Computed values

Crystal; Symmetry; System; measured; Method; Remark; Result
Ag1 Al1 Li1 S4 Sc1; I-4; in the LiAgAlGaS4 lattice; -; HSE06; -; "computed smallest direct gap 3.752 eV; shear modulus (Hill average) 13.56 GPa; Young's modulus (Hill average) 37.95 GPa; elastic constant C11 78.89 GPa; elastic constant C12 59.56 GPa; elastic constant C13 57.72 GPa"
zirconium titanium vanadium nitride (ZrTiVN3); P-3m1; P-3m1-type order, 0% pairs of dissimilar atoms; -; r2SCAN; -; "density 6.374 g/cm³; mean distance to the nearest neighbour 2.136 Å; lattice constant a 3.065 Å; lattice constant c 14.86 Å"
As3 B1 In4 Sb2; Cm; -; -; MACE-MPA-0 (machine-learned potential); -; "shear modulus (Hill average) 19.95 GPa; Young's modulus (Hill average) 52.94 GPa; Poisson's ratio (Hill average) 0.327; Vickers hardness (empirical estimate) 3.012 GPa; longitudinal speed of sound in a polycrystal 3.765 km/s; transverse speed of sound in a polycrystal 1.909 km/s"
Cu1 P1 S3; P4_2/mnm; under 4 GPa; -; SevenNet-l3i5 (machine-learned potential); -; volume 18.9 Å³/atom
intermetallic Rh2NiAg3; C2/m; -; -; r2SCAN; -; volume 15.0 Å³/atom
gold germanide (Au3Ge); Pm-3m; -; -; r2SCAN; -; bulk modulus 124 GPa
Lu2 O7 Si2; C2/m; -; volume 12.51 Å³/atom (293 K, diffraction); PBEsol; -; volume 12.6 Å³/atom
nickel chromium selenide (Ni4CrSe8); F-43m; -; -; PET-OMat-S (machine-learned potential); not the ground state; formation energy -0.24 eV/atom